Calculated properties

compound & theory & mean atomic volume [Å3/atom] & experiment \\
\hline
CoSn-type RhPb & DFT (PBE) & 21.6 & volume = 20.61 Å³/atom (diffraction) \\